Computed values

Cu2CdSiSe2Te2 in #42 / vdW-DF3-opt2 / cell volume per atom 25.3 A^3/atom
Te2PtS6 in #12 / PET-OMat-S+D3(BJ) (machine-learned potential) / cell volume per atom 22.7 A^3/atom
Nb3In in #123 / DFT (PBEsol) / cell volume per atom 18.3 A^3/atom [experimental value: Nb3In (Pm-3n): volume = 18.64 Å³/atom (diffraction)]
Ta3Nb3As3Sb2P in #5, -0.75% biaxial strain in the (001) plane / DFT (PBEsol) / cell volume per atom 17.8 A^3/atom
Y2IrRh in #225 / PET-OMat-S (machine-learned potential) / cell volume per atom 20.2 A^3/atom
Cu2Ga2O5 in #160 / PBEsol+U / cell volume per atom 10.8 A^3/atom
Ti3Ag2Ga in #123 / r²SCAN+SOC / cell volume per atom 16.3 A^3/atom
InSiTe2S in #5 / HSE06+D3(BJ) / cell volume per atom 26.4 A^3/atom